Calculated properties

We ran MACE-MPA-0 (machine-learned potential) on Cu3GeS4 in I-42m and found that its volume is 18 Å³ per atom. As measured, Cu3GeS4 (C2/c) has a volume of 28.57 Å³/atom (296 K, diffraction).
When CaO4W in P2/c, No. 13 (+0.8% biaxial strain in the (100) plane) is calculated with DFT (r2SCAN), the volume is 13 Å³ per atom. Experimentally, unstrained CaO4W (I41/a) has a volume of 13.02 Å³/atom (298 K, diffraction).